Computed values

Zr2Mo2C3Si (space group P63mc), +0.75% uniaxial strain along [1-100] / PET-MAD-S 1.6 (machine-learned potential) / energy relative to the unstrained cell: 0.575 meV/atom / uniaxial stress, positive in tension: 1.869 GPa
Sn2GeSi (space group P-4m2) / GFN1-xTB (tight binding) / lowest optical phonon at the zone centre (negative if imaginary): 19.30 cm⁻¹
ordered Zr0.5Ti0.5C (space group R-3m, no. 166) / DFT-PBE / density of states within about 0.2 eV of the Fermi level: 0.152 states/eV per atom / mean Fermi velocity: 5.538 10⁵ m/s
ordered CdS0.75Te0.25 (space group Cm, no. 8), at 4 GPa / DFT-PBE / volume: 26.4 Å³ per atom
Ta2CrC3 (tantalum chromium carbide) (space group C2/m, no. 12), constrained to the Ta2WC3 lattice / DFT-PBE / net magnetic moment: 0.35 μB per atom
TaV2C3 (tantalum vanadium carbide) (space group P-6m2, no. 187) / DFT-PBEsol / formation energy: -0.36 eV per atom
ordered Sn1.25Si0.75C (space group Pm, no. 6), constrained to the Ge5Si3C4 lattice / DFT (LDA) / density of states within about 0.4 eV of the Fermi level: 0.101 states/eV per atom
InPO4 (space group Pnma, no. 62), -1.2% [010] uniaxial strain / SCAN / calculated smallest direct gap: 3.813 eV
Ba2MnVO6 (barium manganese vanadium oxide) (space group P4/mmm, no. 123) / DFT-PBEsol / bulk modulus: 168 GPa
PbO (lead oxide) (space group Pmn21, no. 31) / DFT (LDA) / lowest optical phonon at the zone centre (negative if imaginary): 58.83 cm⁻¹
cubic SrSnO3 (space group Pm-3m), at 7.5 GPa / rigid-ion Morse (force field) / volume: 12.9 Å³ per atom [lab value: SrSnO3 (Pnma) at ambient pressure: volume = 13.07 Å³/atom (diffraction)]
rock-salt CrN / DFT (LDA) (remark: not the ground state) / net magnetic moment: 0.71 μB per atom
BiSb3Se3Te3 (space group R3m, no. 160) / PET-MAD-S 1.6+D3(BJ) (machine-learned potential) / volume: 30.3 Å³ per atom
Ag2CaNI (space group P4/mmm) / DFT-HSE06 / calculated band gap: 1.06 eV
LiAg3 (space group Cmmm) / DFT (LDA) / density: 8.860 g/cm³ / mean distance to the nearest neighbour: 2.790 Å / lattice constant a: 5.593 Å / lattice constant b: 7.817 Å / lattice constant c: 2.834 Å / mean distance from the Li site to its 12 nearest neighbours: 2.798 Å
SnGeO4 (space group Pmn21), +1% uniaxial strain along [100] / DFT-PBE / hole mass (harmonic mean over directions): 1.515 m_e / energy relative to the unstrained cell: 1.026 meV/atom / uniaxial stress, positive in tension: 3.030 GPa